Compound; Symmetry; Case; Method; Calculated band gap [eV]; lab value
monoclinic Co₃CuAl₄; P2/m; +2.4% [001] uniaxial strain; DFT (LDA); 0.0; -
cubic MgO₂; Pa3̄; -; vdW-DF-C09; 3.7; MgO2 (Pa-3): optical gap = 4.41 eV (nanostructure, UV-Vis absorption)
SnC; P63mc; +1.6% uniaxial strain along [11-20]; DFT-PBEsol; 0.8; -
tetragonal Pt₅Sn₂; P4/mmm; -; mBEEF; 0.0; -
orthorhombic TlPS₃; Immm; -; DFT-r2SCAN; 2.0; -
Ti6CdSn; Pmm2; -; DFT-HSE06; 0.0; -
hexagonal ordered Mg₀.₈₇₅Zn₀.₁₂₅; P6̄m2; uniaxially strained by +1% along [11̄00], zero transverse strain; BEEF-vdW; 0.0; -
rhombohedral MgLa₂SnO₆; R3̄; constrained to the MgLa₂VO₆ lattice; DFT-r2SCAN; 5.2; -
orthorhombic V₂TaGe₆; C222; -; DFT-HSE06; 0.0; -
Ta4V5; I4/mmm; on the lattice of Ta4Nb5; WC; 0.0; -
rhombohedral SrAuBi; R3m; -; DFT-HSE06; 0.0; -
rhombohedral CdAlAsTe; R3m; -; DFT-HSE06; 1.0; -
monoclinic MoSnS₂Se₂; C2/m; -; DFT-HSE06; 0.0; -
monoclinic Na₂PbI₄; P2/m; -; B1WC; 3.3; -
orthorhombic Na₂PdSe₂; Cmc2₁; -; HISS; 2.0; -
tetragonal Na₂La₂SbCl₅; I4/mmm; at 1 GPa; N12; 0.2; -